First-principles data

r²SCAN+rVV10 gives trigonal NbSbTe₂ [P-3m1] a volume of 28.8 Å^3/atom.
r2SCAN predicts that trigonal Li₃PrBi₂ [P-3m1] (remark: 4f moments left out) has a net magnetic moment μ of 0.00 Bohr magnetons per atom.
r²SCAN+rVV10 gives TlAuTe [Cmcm] a volume of 32.4 Å^3/atom.
HSE06 gives trigonal MgAlAsSe [P3m1] a calculated direct gap E_g^dir of 2.71 eV, a density of 3.83 g/cm^3 and an energy above the convex hull of competing phases of 120 meV/atom.
the learned potential PET-OMATPES, at its own relaxed structure and not DFT's predicts that tetragonal Na₂MnN [P4/nmm] has a volume after relaxation with a machine learning potential of 22.77 Å^3/atom, a MLFF-predicted E_form after MLFF relaxation of -0.181 eV atom⁻¹ and a ΔE_MLIP vs. competing phases (all phases MLIP-relaxed) of 116 meV/atom.
LDA predicts that hexagonal KCdSn [P6₃/mmc] has a volume of 26.6 Å^3/atom.
In the lab, PtSe2 (P-3m1) shows a volume of 20.18 Å³/atom (diffraction). r²SCAN+D4 gives PtSe2 [P21/c] a volume of 22.7 Å^3/atom.
r²SCANh predicts that tetragonal LuTaO₄ [P4/nbm] has an E_form of -3.52 eV atom⁻¹.
DD-r²SCANH with spin-orbit coupling predicts that K2Cu2GeS4 [I222] has a DD-r²SCANH direct–fundamental gap difference E_g,dir − E_g of 0.08 eV.
r²SCAN+U gives NaFeF3 [P-1] an E_form of -2.71 eV atom⁻¹.
Experiment gives FeF3 (R-3c) a volume of 12.98 Å³/atom (diffraction). r²SCAN+U predicts that hexagonal FeF₃ [P6₃/mcm] has a volume of 14.1 Å^3/atom.
r²SCAN+U gives trigonal Sr₃Fe₂TeO₉ [P-3m1] a density of 5.78 g/cm^3 and an energy above the convex hull of competing phases of -23 meV/atom.